DFT results

At the r2SCAN with spin–orbit coupling level, tetragonal P2 S8 Zn3 (#118) shows a r2SCAN+SOC band gap of 2.72 eV. In the lab, it shows a band gap of 3.12 eV (optical).
According to r2SCAN+U shifted to the HSE06 gap, tetragonal Al1 Co1 Cu1 O4 (#91) has a long-wavelength refractive index of 2.44, an electronic part of the relative permittivity (ε$_{el}$) of 5.97, a refractive index at a wavelength of 589 nm of 3.11, a Δn (long-wavelength limit) of 0.115, a birefringence value (Δn) at λ = 589 nm of 0.563 and a direct absorption onset at α = 1 μm⁻¹ of 1.91 eV.